- CdZn2Te3 in I-4m2, (100) surface, 11.0 Å film: HSE06@PBE calculated smallest direct gap 2.304 eV
- ZrO2 in Pnma, (010)-oriented surface, thickness t = 6.8 Å: PBE0@PBE calculated smallest direct gap 6.105 eV [experiment: bulk ZrO2 (monoclinic, P21/c): smallest direct gap 5.3 eV (electron energy loss spectroscopy)]
- rutile GeO2 in P4_2/mnm: revPBE calculated smallest direct gap 1.270 eV [experiment: band gap 4.6 eV (rutile, single crystal, spectroscopic ellipsometry)]
- ilmenite-type MgSnO3 in R-3, (11-20) surface, 5.3 Å film: LDA calculated smallest direct gap 2.029 eV